{"compound": "α-Na2MgPb", "method": "DFT (LDA)", "cell volume per atom [Å3/atom]": 27.0, "experiment": "volume 28.75 Å³/atom (293 K, diffraction)"}
{"compound": "Cu6Zn", "space_group": "R-3m", "method": "PET-MAD-S 1.6 (machine-learned potential)", "cell volume per atom [Å3/atom]": 11.8}